DFT results

formula	symmetry	case	expt.	method	result
NiAgCu2	P4/mmm	-	-	DFT (PBE)	lattice constant a 3.783 Å; lattice constant c 3.667 Å; density 9.292 g/cm³; mean distance to the nearest neighbour 2.634 Å
InAl3N4	P3m1	(0001) plane strained biaxially by -2%	-	DFT (PBEsol)	lattice constant a 3.143 Å; lattice constant c 21.16 Å; density 4.620 g/cm³; mean distance to the nearest neighbour 1.905 Å; shortest distance from Al to its first shell of neighbours 1.865 Å; longest distance from Al to its first shell of neighbours 1.914 Å
LaLuO3	C2/m	-	-	DFT (PBE)	lattice constant a 13.51 Å; lattice constant b 3.709 Å; lattice constant c 6.602 Å; density 8.241 g/cm³; mean distance to the nearest neighbour 2.236 Å; β of the conventional cell 118.2 °
cinnabar HgTe	-	pressurized to 2 GPa	HgTe (coloradoite, F-43m) at ambient pressure: density = 8.07 g/cm³ (natural mineral, specific gravity)	DFT (PBEsol)	lattice constant a 4.412 Å; lattice constant c 10.06 Å; density 9.639 g/cm³; mean distance to the nearest neighbour 2.737 Å; shortest distance from Hg to its first shell of neighbours 2.737 Å; longest distance from Hg to its first shell of neighbours 3.030 Å
β′-MoO3	P21/c	-	a = 7.425 Å (neutron powder diffraction, on the paper's own axes); MoO3 (Pnma): density = 4.696 g/cm³ (299 K)	DFT (PBEsol)	lattice constant a 7.256 Å; lattice constant b 7.648 Å; lattice constant c 10.68 Å; density 4.385 g/cm³; mean distance to the nearest neighbour 1.769 Å; β of the conventional cell 132.6 °
Zr2VRu3Si3	Amm2	-	-	DFT (PBEsol)	lattice constant a 3.634 Å; lattice constant b 11.11 Å; lattice constant c 6.621 Å; density 7.714 g/cm³; mean distance to the nearest neighbour 2.507 Å; shortest distance from V to its first shell of neighbours 2.557 Å
Sc4N3F3	C2	+1% [100] uniaxial strain	-	DFT (PBEsol)	lattice constant a 10.24 Å; lattice constant b 5.053 Å; lattice constant c 5.652 Å; density 3.654 g/cm³; mean distance to the nearest neighbour 2.072 Å; shortest distance from N to its first shell of neighbours 2.034 Å
HfGeO4	P-4m2	-	-	DFT (PBE)	lattice constant a 3.454 Å; lattice constant c 5.458 Å; density 8.038 g/cm³; mean distance to the nearest neighbour 1.954 Å
Ba2TiMoO6	P4/mmm	-1.2% uniaxial strain along [110]	-	DFT (PBEsol)	lattice constant a 3.972 Å; lattice constant c 8.083 Å; density 6.701 g/cm³; mean distance to the nearest neighbour 2.150 Å; shortest distance from Ti to its first shell of neighbours 1.986 Å; longest distance from Ti to its first shell of neighbours 2.005 Å
TiPdGe	P-62m	-	a = 6.603, c = 3.7 Å (293 K, diffraction)	DFT (PBEsol)	lattice constant a 6.558 Å; lattice constant c 3.685 Å; density 8.237 g/cm³; mean distance to the nearest neighbour 2.550 Å; shortest distance from Ti to its first shell of neighbours 2.703 Å; longest distance from Ti to its first shell of neighbours 3.000 Å
AlInGa6Sb8	F-43m	-	-	r2SCAN meta-GGA	lattice constant a 12.39 Å; density 5.358 g/cm³; mean distance to the nearest neighbour 2.671 Å; shortest distance from Al to its first shell of neighbours 2.688 Å; longest distance from Al to its first shell of neighbours 2.688 Å
InAgSe	P4/mmm	pressurized to 15 GPa	-	DFT (PBEsol)	lattice constant a 3.500 Å; lattice constant c 5.290 Å; density 7.729 g/cm³; mean distance to the nearest neighbour 2.532 Å
alpha-cristobalite-like CO2	-	pressurized to 4 GPa	CO2 (cubic, Pa-3) at ambient pressure: density = 1.56 g/cm³ (194 K)	DFT (PBEsol)	lattice constant a 3.988 Å; lattice constant c 5.503 Å; density 3.340 g/cm³; mean distance to the nearest neighbour 1.367 Å; mean distance from the C site to its 4 nearest neighbours 1.388 Å
Li4VReO6	C2/c	-	-	PBE+U	lattice constant a 5.134 Å; lattice constant b 8.882 Å; lattice constant c 9.900 Å; β of the conventional cell 99.90 °
TiNiGeSi	Pm	(001) plane strained biaxially by +1.6%	-	DFT (PBEsol)	lattice constant a 6.037 Å; lattice constant b 2.930 Å; lattice constant c 6.403 Å; density 6.081 g/cm³; mean distance to the nearest neighbour 2.425 Å; shortest distance from Ti to its first shell of neighbours 2.578 Å
Ba3Mg2Bi3	P-4m2	-	-	DFT (PBE)	lattice constant a 4.961 Å; lattice constant c 13.04 Å; density 5.627 g/cm³; mean distance to the nearest neighbour 3.487 Å; shortest distance from Ba to its first shell of neighbours 3.340 Å; longest distance from Ba to its first shell of neighbours 3.798 Å
M'-YTaO4	P2/c	(100) plane strained biaxially by +1%	YTaO4 (M' monoclinic, P2/c): density = 7.55 g/cm³ (lightly doped phosphor); YTaO4 (P2/c): a = 5.108 Å (powder XRD, on the paper's own axes)	DFT (PBEsol)	lattice constant a 5.072 Å; lattice constant b 5.476 Å; lattice constant c 5.339 Å; density 7.531 g/cm³; mean distance to the nearest neighbour 1.981 Å; shortest distance from O to its first shell of neighbours 1.877 Å
Pb2SnTiO6	P4/mmm	-	-	DFT (PBEsol)	lattice constant a 4.009 Å; lattice constant c 7.962 Å; density 8.787 g/cm³; mean distance to the nearest neighbour 2.130 Å
MoFeB	Fmmm	(001) plane strained biaxially by +2%	-	DFT (PBE)	lattice constant a 4.633 Å; lattice constant b 7.639 Å; lattice constant c 7.547 Å; density 8.088 g/cm³; mean distance to the nearest neighbour 2.300 Å; shortest distance from Fe to its first shell of neighbours 2.300 Å
Sn2S3Se	P3m1	pressurized to 1.5 GPa	-	PBE+D3(BJ)	lattice constant a 3.689 Å; lattice constant c 11.35 Å; density 5.119 g/cm³; mean distance to the nearest neighbour 2.602 Å; shortest distance from Se to its first shell of neighbours 2.682 Å; longest distance from Se to its first shell of neighbours 2.682 Å
HfZrS4	R-3m	pressurized to 6 GPa	-	r2SCAN meta-GGA	lattice constant a 4.670 Å; lattice constant c 17.24 Å; density 6.091 g/cm³; mean distance to the nearest neighbour 2.510 Å; mean distance from the S site to its 4 nearest neighbours 2.668 Å
SiGe	Cm	-	-	DFT (PBEsol)	lattice constant a 17.09 Å; lattice constant b 3.936 Å; lattice constant c 7.866 Å; density 3.898 g/cm³; mean distance to the nearest neighbour 2.391 Å; β of the conventional cell 103.3 °
Zr2NiZnGe2	Immm	-1.6% biaxial strain in the (010) plane	-	DFT (PBEsol)	lattice constant a 3.653 Å; lattice constant b 3.879 Å; lattice constant c 13.32 Å; density 7.951 g/cm³; mean distance to the nearest neighbour 2.576 Å; shortest distance from Ni to its first shell of neighbours 2.480 Å
PdNiSi2	P21	-	-	DFT (PBEsol)	lattice constant a 4.498 Å; lattice constant b 4.825 Å; lattice constant c 4.663 Å; density 7.268 g/cm³; mean distance to the nearest neighbour 2.399 Å; β of the conventional cell 92.43 °
TaWMo2N4	P3m1	+0.5% [0001] uniaxial strain	-	DFT (PBEsol)	lattice constant a 2.846 Å; lattice constant c 22.98 Å; density 12.62 g/cm³; mean distance to the nearest neighbour 2.175 Å; shortest distance from Mo to its first shell of neighbours 2.157 Å; longest distance from Mo to its first shell of neighbours 2.192 Å
Sn3S2Se	P-3m1	-	-	DFT (PBEsol)	lattice constant a 4.112 Å; lattice constant c 10.06 Å; density 5.627 g/cm³; mean distance to the nearest neighbour 2.893 Å; shortest distance from S to its first shell of neighbours 2.879 Å; longest distance from S to its first shell of neighbours 2.881 Å
GaAl2AsSb2	Imm2	pressurized to 3 GPa	-	DFT (PBEsol)	lattice constant a 4.179 Å; lattice constant b 12.52 Å; lattice constant c 5.892 Å; density 4.762 g/cm³; mean distance to the nearest neighbour 2.493 Å; shortest distance from As to its first shell of neighbours 2.426 Å
EuAg3Au2	Cmmm	-	-	DFT (PBEsol)	lattice constant a 5.553 Å; lattice constant b 9.551 Å; lattice constant c 4.581 Å; density 11.89 g/cm³; mean distance to the nearest neighbour 2.841 Å
CdVGeO5	C2/c	-	-	PBE+U	lattice constant a 6.711 Å; lattice constant b 8.912 Å; lattice constant c 7.161 Å; β of the conventional cell 113.8 °
Cs2PdC2	P-3m1	pressurized to 2 GPa	Cs2PdC2 (P-3m1) at ambient pressure: a = 5.624 Å (X-ray powder diffraction)	DFT (PBE)	lattice constant a 5.536 Å; lattice constant c 5.277 Å; density 4.699 g/cm³; mean distance to the nearest neighbour 2.206 Å; shortest distance from Pd to its first shell of neighbours 2.006 Å; longest distance from Pd to its first shell of neighbours 2.006 Å
Ni3Ag3Sn2	Pm	(001) plane strained biaxially by +3%	-	DFT (PBEsol)	lattice constant a 5.542 Å; lattice constant b 4.382 Å; lattice constant c 5.314 Å; density 9.695 g/cm³; mean distance to the nearest neighbour 2.614 Å; shortest distance from Ag to its first shell of neighbours 2.594 Å
Zr2TaNbS4Se4	-	free-standing 2D crystal	-	r2SCAN meta-GGA	lattice constant a 7.162 Å; lattice constant b 12.48 Å; mean distance to the nearest neighbour 2.535 Å; height between the outermost atoms 3.115 Å; shortest distance from Se to its first shell of neighbours 2.600 Å; longest distance from Se to its first shell of neighbours 2.698 Å